SevenNet-l3i5 (machine-learned potential) gives β-SbO2 [C2/c, monoclinic] a formation enthalpy of -1.37 eV atom⁻¹. Experiment gives Sb2O4 (phase not stated) a formation enthalpy of -907.5 kJ/mol (298 K). DFT (PBE) predicts that CoNiAl2 [Fm-3m] has a total magnetic moment per atom of 0.21 Bohr magnetons per atom. PBE0 predicts that TiSi2O6 [C2] (-2.4% biaxial strain in the (001) plane) has a calculated band gap of 6.91 eV. DFT (r2SCAN) gives TiMoSi2 [Pmm2] an a of 3.119 Å, a cell length b of 4.002 Å, a c-axis length of 4.650 Å, a mass per unit volume of 5.721 g/cm³ and an average nearest-neighbour interatomic distance of 2.611 Å. DFT (PBE) predicts that InPS4 [I-4, tetragonal] has a formation enthalpy of -0.38 eV atom⁻¹. HSE06@PBE gives InAlO3 [P63/mmc] a calculated band gap of 3.75 eV. DFT (PBEsol) predicts that 4H-SiC (-2.4% biaxial strain in the (0001) plane) has a lowest zone-center optical phonon frequency (negative if imaginary) of 187.4 cm^-1, an ε_∞ (isotropic average) of 7.140 and a static refractive index n(0) averaged over directions of 2.672. In experiments on unstrained SiC (4-layer polytype, P63mc), the electronic permittivity is 6.56 (in the basal plane, long-wavelength limit of Cauchy fit to measured indices). In experiments on unstrained SiC (4H, P63mc), the refractive index is 2.7. GFN1-xTB (tight binding) predicts that SnMo3S8 [P-6m2, hexagonal] (remark: doubtful: it relaxed to a cell whose proportions differ from the given one's by over 8%) has a calculated minimum direct band gap of 1.144 eV. DFT (PBEsol) predicts that Pb2FeNbO6 [Pmm2, orthorhombic] has a max. atomic spin moment m_s of 3.537 μ_B. Experiment gives PbFe0.5Nb0.5O3 (alloy, rhombohedral perovskite, R3) an ordered moment of 2.55 μB (polycrystal, for Fe, 4.2 K, neutron diffraction). DFT (r2SCAN) predicts that KBiTi2O6 [Amm2, orthorhombic] (remark: doubtful: it includes the strain energy of another functional's geometry) has a formation enthalpy of -2.69 eV atom⁻¹. DFT (PBE) predicts that LiAuCl2 [P3m1] has a cell volume per atom of 23.6 Å3/atom. HSE06@PBE predicts that ordered GeS0.25Te0.75 [Pm, monoclinic] (+1.5% biaxial strain in the (001) plane) (remark: doubtful: the k-points may have missed a band edge, or a crossing of bands) has a calculated band gap of 0.77 eV. PW91 predicts that an isolated sheet of ZrSnS4 has a calculated minimum direct band gap of 0.948 eV. DFT (PBEsol) predicts that MgYGaSnN4 [Pm, monoclinic] has a lowest zone-center optical phonon frequency (negative if imaginary) of 96.60 cm^-1. PET-OMAD-S+D3(BJ) (machine-learned potential) gives rhombohedral CdSnO3 (+1.6% uniaxial strain along [0001]) an E_strained − E_unstrained of 1.145 meV atom⁻¹ and an axial stress under uniaxial loading (tensile positive) of 1.798 GPa. MACE-MPA-0 (machine-learned potential) predicts that Ni4PtGe [P-6m2] has a G_Hill of 33.02 GPa, a Young's modulus (Voigt–Reuss–Hill average) of 93.63 GPa, an elastic stiffness c11 of 269.1 GPa, an elastic stiffness c12 of 213.2 GPa, an elastic stiffness c13 of 104.9 GPa and an elastic stiffness c33 of 326.2 GPa. HSE06@PBE predicts that GaAlO3 [R-3, rhombohedral] has a calculated band gap of 5.47 eV. As measured, GaAlO3 (alloy, R-3c) has a band gap of 6.45 eV (film, XPS energy-loss onset). SevenNet-l3i5 (machine-learned potential) gives ordered AlSe0.25S0.75 [Pm, monoclinic] (remark: doubtful: it relaxed to a cell whose proportions differ from the given one's by over 8%) a G_Hill of 21.70 GPa, a Young's modulus (Voigt–Reuss–Hill average) of 54.68 GPa, a Poisson's ratio (Voigt–Reuss–Hill average) of 0.260, a longitudinal sound speed in the polycrystalline material of 5.250 km/s, a shear sound speed (polycrystalline) of 2.990 km/s and an elastic Debye temperature θ_D of 342.0 K. DFT (PBE) gives rock-salt LiBr [Fm-3m] a cell volume per atom of 20.9 Å3/atom. Experiment gives it a volume of 20.81 Å³/atom (diffraction). LAK predicts that cubic HfO2 has a B_0 of 267 GPa. In the lab, HfO2 (PbCl2 type, Pnma) shows a bulk modulus of 340 GPa. DFT (PBE) predicts that ordered Mg0.5Zn0.5O [P3m1, trigonal] (-2.4% uniaxial strain along [11-20]) has a cell volume per atom of 12.2 Å3/atom. DFT (r2SCAN) gives α-LiH2N [I-4, tetragonal] (-1.5% biaxial strain in the (110) plane) a lowest zone-center optical phonon frequency (negative if imaginary) of 108.5 cm^-1, an ε_∞ (isotropic average) of 2.618 and a static refractive index n(0) averaged over directions of 1.618. PET-OMAD-S+D3(BJ) (machine-learned potential) predicts that Hf2SnPtS8 [P2/m, monoclinic] has a B_0 of 49 GPa. PET-OMAD-S (machine-learned potential) predicts that wurtzite InSb [P63mc] (+2% biaxial strain in the (0001) plane, other dimensions held) (remark: without LO-TO splitting) has a highest phonon wavenumber at q = 0 (without LO–TO splitting) of 163 cm^-1. When unstrained InSb (F-43m) is measured, the highest zone-centre phonon is 179.5 cm⁻¹ (300 K, THz-TDS and far-FTIR reflectivity). DFT (r2SCAN) predicts that TiCoCu2 [P4mm] has an average Fermi velocity of 2.737 10⁵ m/s. DFT (PBE) gives ordered Zr0.25Ti0.75Si [Pm, monoclinic] a density of states N(E) averaged over approximately E_F ± 0.2 eV of 0.314 states/eV per atom. DFT (PBE) gives TaSi2 [I4/mmm, tetragonal] a mass per unit volume of 8.889 g/cm³, an average nearest-neighbour interatomic distance of 2.689 Å, an a of 3.286 Å, a c-axis length of 8.206 Å and an average nearest-neighbor distance at the 10-coordinate Ta site of 2.707 Å. Measurements on TaSi2 (hexagonal, P6222) find a density of 9.14 g/cm³ (theoretical density). DFT (PBE) gives Si7C3Ge4 [R3m, rhombohedral] a density of states N(E) averaged over approximately E_F ± 0.4 eV of 0.129 states/eV per atom. r2SCAN+rVV10 predicts that a sheet of GaTe (-2% biaxial strain in its plane) has a calculated band gap of 1.89 eV. MACE-MPA-0 (machine-learned potential) gives SrCaZr2O6 [P4/mmm, tetragonal] a formation enthalpy of -3.29 eV atom⁻¹. HSE06@PBE gives Sr2CdWO6 [Imm2, orthorhombic] a calculated band gap of 4.79 eV. GFN1-xTB (tight binding) predicts that ordered Ge0.25Si0.75 [C2/m, monoclinic] (at 2 GPa) has a cell volume per atom of 22.0 Å3/atom.